Ag<sub>2</sub>BrH (space group #129) / PBE / volume 20 Å³/atom
ordered Hf<sub>0.75</sub>Ti<sub>0.25</sub>S<sub>2</sub> (space group #121) / CHGNet 0.3.0 (machine-learned potential) / volume 20 Å³/atom
NaSb (space group #123) / MACE-MPA-0 (machine-learned potential) / volume 26 Å³/atom; vs experiment: NaSb (P21/c): volume 29.80 Å³/atom (diffraction)
YbZrWO6 (space group P4mm) / PET-OMat-S (machine-learned potential) / volume 14 Å³/atom
ordered In<sub>0.5</sub>Ga<sub>0.5</sub>N (space group #123), at 20 GPa / TPSS / volume 10 Å³/atom
Cd<sub>2</sub>HgS<sub>3</sub> (space group #186) / PBE / volume 26 Å³/atom
MnVCS (space group P3m1), +1.2% biaxial strain in the (0001) plane / PET-OMat-S (machine-learned potential) / volume 11 Å³/atom
ordered Hg<sub>0.5</sub>Zn<sub>0.5</sub>S (space group #156), P3m1 order with 25% unlike pairs / Stillinger-Weber (force field) / volume 22 Å³/atom
Co<sub>2</sub>InZr<sub>2</sub> (space group #127) / PBEsol / volume 16 Å³/atom
B<sub>3</sub>InN<sub>4</sub> (space group #44), at 3 GPa / rev-vdW-DF2 / volume 10 Å³/atom
AsEuGaRu<sub>2</sub> (space group #107) / PBE / volume 19 Å³/atom
Hg4S2SeTe (space group P1), P1 order with 58% unlike pairs / PBEsol / volume 29 Å³/atom